DFT results

| crystal | symmetry | case | experiment | functional | remark | result |
|---|---|---|---|---|---|---|
| CO$_{2}$ | No. 205 | - | - | evGW0@PBEsol | - | calculated E$_{gap}$ 11.21 eV |
| SNF | P-421c | at 3 GPa | - | HSE06+D3(BJ) | - | calculated lowest direct band-gap energy E$_{dir}$ 5.059 eV |
| TaMoSSe$_{3}$ | No. 164 | at a pressure of 8 GPa | - | r2SCAN+D3(BJ) | - | unit cell dimension a 3.264 Å; lattice parameter c 23.94 Å; density 8.207 g/cm^3; mean nearest-neighbor separation 2.488 Å; mean distance between the molybdenum site and the 6 closest atoms 2.457 Å |
| Mn$_{2}$IrCo$_{2}$CuAl$_{2}$ | No. 42 | - | - | SevenNet-0 (machine-learned potential) | - | formation energy from the elements -0.36 eV/atom |
| LiNiNO$_{4}$ | No. 62 | - | - | DFT-r2SCAN | - | maximum local spin moment 1.660 Bohr magnetons |
| Fe3Pt4Si | I4/mmm | - | - | DFT-r2SCAN | - | magnetic moment 1.30 μ_B/atom |
| C4S6 | P21/c | at 1.5 GPa | - | HSE06+D3(BJ) | - | calculated lowest direct band-gap energy E$_{dir}$ 2.044 eV |
| PbIn$_{2}$Se$_{2}$Te$_{2}$ | No. 119 | - | - | DFT-PBEsol | doubtful: the average over energy may be far from the value at the Fermi level itself, and can even change the other way | electronic DOS in a window of about ±0.2 eV centered on the Fermi energy 0.368 states/eV per atom |
| MoCo$_{5}$Pt$_{6}$ | No. 71 | - | - | EAM (force field) | - | isotropic shear modulus μ (Hill approximation) 64.26 GPa; Hill Young's modulus E$_{H}$ 176.7 GPa; Poisson's ratio (Voigt–Reuss–Hill average) 0.375; speed of sound (longitudinal, polycrystalline) 4.445 km/s; transverse sound velocity v$_{t}$ of the polycrystalline aggregate 1.990 km/s; Debye temperature (elastic) 282.0 K |
| LaCuO3 | R-3c | -0.5% biaxial strain in the (0001) plane | unstrained LaCuO3 (R-3c): volume 11.54 Å³/atom (diffraction) | DFT-r2SCAN | - | volume per atom 11.4 Å³/atom |
| HfIr$_{8}$ | No. 139 | - | - | MACE-MPA-0 (machine-learned potential) | - | volume per atom 14.9 Å³/atom |
| AgPtB | No. 164 | uniaxially strained by -3% along [11$\bar{2}$0] | - | DFT-r2SCAN | - | volume per atom 13.3 Å³/atom |
| YAg$_{5}$ | No. 12 | at the lattice parameters of ScAg$_{5}$ | - | TM | - | calculated E$_{gap}$ 0.00 eV |
| Fe$_{3}$Pd$_{4}$Si | No. 139 | - | - | DFT-PBEsol | not the ground state | magnetic moment 0.00 μ_B/atom |
| CaCu$_{2}$Sn$_{2}$ | No. 139 | - | - | DFT-HSE06 | doubtful: it includes the strain energy of another functional's geometry | energy per atom referenced to the C2/m structure 37.53 meV atom⁻¹ |
| TaMoSi$_{2}$C$_{4}$ | No. 156 | ordered P3m1 structure with 40% unlike-atom pairs | - | OFR2 | - | electronic DOS in a window of about ±0.4 eV centered on the Fermi energy 0.438 states/eV per atom |
| Fe$_{2}$CoAlC | No. 123 | at a pressure of 3 GPa | - | rev-vdW-DF2+SOC | - | magnetic moment 0.21 μ_B/atom |
| BaCr$_{2}$O$_{5}$ | No. 59 | uniaxially strained by +3% along [001] | - | r2SCAN+rVV10 | - | volume per atom 13.9 Å³/atom |
| Zr$_{8}$Au$_{4}$Zn$_{3}$Hg | No. 71 | - | - | DFT-PBEsol | - | unit cell dimension a 6.034 Å; cell parameter along the b axis 8.273 Å; lattice parameter c 11.97 Å; density 10.64 g/cm^3; mean nearest-neighbor separation 2.929 Å |
| KAlSiO$_{4}$ | No. 82 | (001) plane strained biaxially by -1.5%, remaining dimensions unchanged | - | DFT-HSE06 | - | mean nearest-neighbor separation 1.792 Å; shortest K–neighbor distance in the first coordination shell 2.734 Å; maximum first-shell bond length around potassium 2.734 Å |
| Hf$_{3}$Zr$_{3}$PdSb$_{2}$ | No. 189 | +3% equibiaxial strain in (0001) | - | DFT-HSE06 | - | calculated E$_{gap}$ 0.00 eV |
| Ac$_{2}$SeH$_{4}$ | No. 166 | - | - | DSH | - | calculated E$_{gap}$ 3.98 eV |
| NaUO4 | R-3m | - | - | DFT-PBEsol | without LO-TO splitting | highest optical phonon frequency at Γ 738 cm-1 |
| In$_{6}$Ag$_{2}$Ga | No. 164 | - | - | DFT-PBEsol | - | electronic DOS in a window of about ±0.2 eV centered on the Fermi energy 0.389 states/eV per atom |